Calculated properties

optB86b-vdW predicts that magnesium vanadium selenide (Mg3V2Se8) (R-3m) (remark: doubtful: the gap is so narrow that the bands may be inverted) has a hole effective mass mh* harmonically averaged over directions of 0.393 mₑ. AM05 gives the Mg-Ni-Ga compound MgNi6Ga (P4/mmm) a net spin moment of 0.26 μB/atom. PET-OMAD-S (machine-learned potential) gives W4IrRhAl6 (P-3m1) a lowest optical-branch frequency at the BZ center (negative for an imaginary mode) of 82.75 cm^-1. rVV10 predicts that Pt2VSSe5 (P3m1) (ferromagnetic) has a unit-cell parameter a of 3.709 Å, a lattice parameter c of 16.08 Å, a ρ_calc of 7.526 g/cm^3 and an average nearest-neighbor distance of 2.536 Å. HSE06 hybrid DFT gives SrScAg2Ga2 (P-3m1) (+0.75% uniaxial strain along [0001]) a calculated electronic band gap of 0.00 eV. DFT (PBEsol) gives the Hf-Fe-Ir compound Hf2FeIr3 (Cmmm) a distance from Ir to its farthest first-shell neighbor of 2.948 Å. HSE06 hybrid DFT gives the Mg-Pd-Pt compound Mg5Pd4Pt (P4/mmm) (strained +1.12% in shear between [100] and [001]) (remark: doubtful) a DOS within ~0.2 eV of EF of 0.230 states/eV per atom. r²SCAN+D3(BJ) predicts that C6H6N2O2Te (P-1) (ε_biax = +1% in the (001) plane) has a hole effective mass mh* harmonically averaged over directions of 2.234 mₑ. r2SCAN meta-GGA predicts that the Mo-Co compound MoCo3 (R-3m) has a net spin moment of 0.39 μB/atom. PET-OMAD-S (machine-learned potential) predicts that the Y-Zn-Ga compound YZn2Ga (Cmcm) has an incompressibility of 79 GPa. rev-vdW-DF2 predicts that calcium tantalum iridium silicide (Ca2TaIr4Si3) (P-4m2) has a cell volume per atom of 17.6 A^3/atom. SG4 gives cubic ReO3 a DOS within ~0.4 eV of EF of 0.223 states/eV per atom, a polycrystalline shear modulus in the Voigt-Reuss-Hill approximation of 131.3 GPa, a Hill-averaged Young's modulus of 336.8 GPa, a Hill-averaged Poisson ratio of 0.282, a longitudinal sound velocity vl (polycrystalline) of 7.718 km s⁻¹ and a transverse sound velocity vt of the polycrystalline aggregate of 4.249 km s⁻¹. Experiment gives it a shear modulus of 110.4 GPa (cubic, 300 K, Hill average from single-crystal elastic constants, ultrasonic pulse) and a Poisson's ratio of 0.235 (cubic, 293 K, Hill average from single-crystal elastic constants, resonance). r2SCAN meta-GGA predicts that sodium gallium chloride (Na4GaCl5) (C2/m) (ε_biax = -2% in the (001) plane) has a hole effective mass mh* harmonically averaged over directions of 2.128 mₑ, a strain energy Es of 3.449 meV atom⁻¹ and an avg. in-plane stress (+ = tension) of -1.076 GPa. HSE06 hybrid DFT gives yttrium nickel magnesium nitride (Y3Ni3Mg2N2) (R-3m) a calculated electronic band gap of 0.00 eV. mBJ gives ordered Al2Si1.5Ge0.5O7 (R-3m) an effective mass of electrons of 0.57 mₑ. HSE06 hybrid DFT predicts that zinc tungsten oxide (ZnWO4) (P2/c) (at p = 20 GPa) has a cell volume per atom of 10.0 A^3/atom. As measured, ZnWO4 (P2/c) at ambient pressure has a volume of 11.03 Å³/atom (diffraction). HSE06 hybrid DFT predicts that tungsten boride (W2B) (I4/mcm) (strained +3.6% in shear between [001] and [100]) has a DOS within ~0.2 eV of EF of 0.413 states/eV per atom, a strain energy Es of 7.629 meV atom⁻¹ and a shear stress τ of 6.005 GPa. HSE06 hybrid DFT predicts that lithium silver fluoride (Li2AgF3) (P-3m1) (at p = 6 GPa) has a unit-cell parameter a of 2.873 Å, a lattice parameter c of 7.942 Å, a ρ_calc of 5.227 g/cm^3, an average nearest-neighbor distance of 2.057 Å, a d_min(F–first shell) of 1.977 Å and a distance from F to its farthest first-shell neighbor of 1.998 Å. r2SCAN meta-GGA gives hexagonal Pd2Si (uniaxially strained by +0.75% along [11-20]) an average transverse strain of -0.339 %. BEEF-vdW gives SiBi4Se7 (P-3m1) a cell volume per atom of 30.3 A^3/atom. LAK predicts that silver oxide (Ag2O3) (Fdd2) (ε_biax = -1% in the (100) plane) has a calculated lowest direct band-gap energy E_dir of 0.942 eV. TM predicts that LiAsO2 (P2_1/m) (remark: doubtful) has a hole effective mass mh* harmonically averaged over directions of 1.488 mₑ. HSE06 hybrid DFT predicts that Al3NAs2 (P-3m1) has a calculated electronic band gap of 0.00 eV. DD-RSH-CAM gives ZnH12TeO9 (R3) a calculated electronic band gap of 7.46 eV. r2SCAN meta-GGA predicts that Ga3PAs2 (C2/m) (C2/m-ordered, unlike-pair fraction 56%) has a DOS within ~0.4 eV of EF of 0.439 states/eV per atom. DFT (PBEsol) predicts that Fe7Ni (P2/m) has a unit-cell parameter a of 2.416 Å, a b lattice parameter of 7.930 Å, a lattice parameter c of 4.637 Å, a ρ_calc of 8.535 g/cm^3, an average nearest-neighbor distance of 2.416 Å and a ∠(a, c) of the conventional cell of 99.99 °. AM05 gives NbTi3C2N2 (R3m) (remark: doubtful: it includes the strain energy of another functional's geometry) an E_form of -1.40 eV per atom. MACE-MPA-0 (machine-learned potential) predicts that bismuth ruthenium iron oxide (Bi2RuFeO6) (R-3m) has a lowest optical-branch frequency at the BZ center (negative for an imaginary mode) of -210.5 cm^-1. r²SCAN+D3(BJ)-ATM gives N-Nb2O5 (C2/m) (-3.6% biaxial strain in the (001) plane) (remark: doubtful: the cell isn't fully relaxed) a strain energy Es of 43.47 meV atom⁻¹ and an avg. in-plane stress (+ = tension) of -13.64 GPa. HSE06 hybrid DFT gives lead iron tantalum oxide (Pb2FeTaO6) (Pmm2) (remark: not the ground state) a largest on-site spin moment of 4.224 μ_B. Experimentally, Pb2FeTaO6 (alloy, R3m) has an ordered moment of 3.08 μB (for Fe, 10 K, neutron powder diffraction). TASK gives Pu2O2Te (P-3m1) (remark: doubtful) a calculated electronic band gap of 0.00 eV. Measurements on Pu2O2Te (I4/mmm) find a band gap of 0.65 eV (resistivity against temperature). MACE-MPA-0 (machine-learned potential) predicts that Pt4Ba2GeSb3 (P-4m2) has a cell volume per atom of 23.9 A^3/atom.